crystal & space group & case & theory & remark & result & measured \\
\hline
Mg$_3$Al$_2$GeO$_8$ & Cm, monoclinic & - & GW (G0W0 from r2SCAN) & - & theoretical widest band gap in the vicinity of the Fermi level 5.517 eV; theoretical occupied-unoccupied gap 5.517 eV & - \\
NaCaLaF$_6$ & P3, trigonal & Y$_{\mathrm{La}}$, 1 in 6 & HSE & - & theoretical widest band gap in the vicinity of the Fermi level 9.565 eV; theoretical occupied-unoccupied gap 9.565 eV & - \\
Ba$_2$HgSbBi & Cmc2$_1$, orthorhombic & - & HSE & - & theoretical widest band gap in the vicinity of the Fermi level 0.305 eV; theoretical occupied-unoccupied gap 0.305 eV & - \\
Ag$_8$In$_4$B$_4$PSe$_{15}$ & P1, triclinic & - & HSE & - & theoretical widest band gap in the vicinity of the Fermi level 1.180 eV; theoretical occupied-unoccupied gap 0.000 eV & - \\
K2HfPoO6 & Fm-3m & Zr substituting for Hf, 1 in 4 & r2SCAN-L & - & theoretical widest band gap in the vicinity of the Fermi level 2.311 eV; theoretical occupied-unoccupied gap 0.662 eV & - \\
Cd$_2$Hg$_2$ZnTe$_5$ & I$\bar{4}$m2, tetragonal & As$_{\mathrm{Te}}$ (next to 4 Hg), 20% As & HSE & - & theoretical widest band gap in the vicinity of the Fermi level 0.496 eV; theoretical occupied-unoccupied gap 0.000 eV & - \\
TiRuAl$_2$ & F$\bar{4}$3m, cubic & - & DFT-LDA & - & theoretical widest band gap in the vicinity of the Fermi level 0.425 eV; theoretical occupied-unoccupied gap 0.425 eV & - \\
Zn8S3Se4Te & Pm & Sb substituting for S (site 1 of 3), 1 in 6 & RS-DDH & doubtful: a missing or small moment may come from starting with too little spin, or none & theoretical widest band gap in the vicinity of the Fermi level 1.046 eV; net spin magnetization integrated over the cell 0.000 μB; maximum atom-resolved spin moment 0.000 μB & - \\
ordered Cd$_{0.75}$Zn$_{0.25}$Te & Pm, monoclinic & - & r2SCAN+D3(BJ) & - & theoretical widest band gap in the vicinity of the Fermi level 1.231 eV; theoretical occupied-unoccupied gap 1.231 eV & - \\
Sc2GaAl2N5 & R3m & Hg substituting for Al (site 2 of 2), 1 in 8 & r2SCANh & - & theoretical widest band gap in the vicinity of the Fermi level 1.280 eV; theoretical occupied-unoccupied gap 0.000 eV; net spin magnetization integrated over the cell 1 μB; maximum atom-resolved spin moment 0.126 μB & - \\
Mn$_2$O$_3$ & Ia$\bar{3}$, cubic & H$_{\mathrm{i}}^{0}$, 40-atom cell & HSE & - & theoretical widest band gap in the vicinity of the Fermi level 0.332 eV; theoretical occupied-unoccupied gap 0.000 eV; net spin magnetization integrated over the cell 63 μB; maximum atom-resolved spin moment 3.877 μB & Mn2O3 (Ia-3): band gap = 1.4 eV (film, optical absorptance) \\
AlPSe$_3$ & C2/m, monoclinic & Se$_{\mathrm{P}}^{0}$, 30-atom cell & HSE06+D3(BJ) & doubtful & theoretical widest band gap in the vicinity of the Fermi level 0.757 eV & - \\